YCu4Zn2 (I4/mmm) was studied in MS0, where its density of states within about 0.2 eV of the Fermi level equals 0.451 states/eV per atom.
LaInTe2 (Amm2) was studied in mBEEF, where its volume equals 31.4 Å³ per atom.
K2TiTeO6 (Fm-3m) was studied in mBEEF, where its onset of strong absorption (10 per μm) equals 3.102 eV, its reflectance at 589 nm equals 17.07 %, its refractive index at 589 nm equals 2.408, its extinction coefficient at 589 nm equals 0.001, its refractive index at 193 nm equals 1.574 and its extinction coefficient at 193 nm equals 0.476.
Ba2HfPdO6 (Fm-3m) was studied in PET-OMAD-S (machine-learned potential), where its volume equals 13.4 Å³ per atom.
Within PET-OMat-S (machine-learned potential), Ca2Rh3Ni (R-3m) (+2% uniaxial strain along [1-100]) is found to have an energy relative to the unstrained cell of 3.033 meV/atom and a uniaxial stress, positive in tension of 2.802 GPa.
Within HSE, RbCaSbI6 (P312) is found to have a calculated smallest direct gap of 3.277 eV.
Within mBEEF, CaOBr (C2/m) (remark: doubtful) is found to have a mean electron mass of 1.37 electron masses.
Pt3Ag (P4/mmm) was studied in GGA-PBEsol, where its energy of formation equals 0.03 eV per atom.
Within PET-OMat-S (machine-learned potential), TaRhPb (F-43m) is found to have a shear modulus (Hill average) of 45.89 GPa, a Young's modulus (Hill average) of 125.5 GPa, an elastic constant C11 of 216.0 GPa, an elastic constant C12 of 129.4 GPa, an elastic constant C44 of 47.70 GPa and a Poisson's ratio (Hill average) of 0.368.
Y3AlSb4 (R3m) was studied in WC, where its calculated band gap equals 1.03 eV.
HfSiCSn (R3m) was studied in PET-OMat-S (machine-learned potential) (remark: without LO-TO splitting), where its top optical phonon equals 841 cm⁻¹.
elpasolite cesium sodium iron chloride (+1.5% shear strain between [001] and [110]) was studied in revTPSS, where its net moment equals 0.10 μB per atom.
InAl3As2Sb2 (R3m) (at 3 GPa) was studied in DD-PBE0, where its calculated smallest direct gap equals 1.123 eV.
Ta3Sn (Pm-3n) (-0.5% uniaxial strain along [111]) was studied in GGA-PBEsol, where its volume equals 18.2 Å³ per atom. As measured, unstrained Ta3Sn (Pm-3n) has a volume of 18.36 Å³/atom (diffraction).
Within r²SCAN, InAu2Sb (Pm) is found to have a lattice constant a of 4.154 Å, a lattice constant b of 3.928 Å, a lattice constant c of 5.578 Å, a density of 11.83 g/cm³, a mean distance to the nearest neighbour of 2.803 Å and a β of the conventional cell of 103.4 °.
HfPt3S8 (P-3m1) (+3% biaxial strain in the (0001) plane, other dimensions held) was studied in HISS+SOC, where its calculated band gap equals 1.50 eV.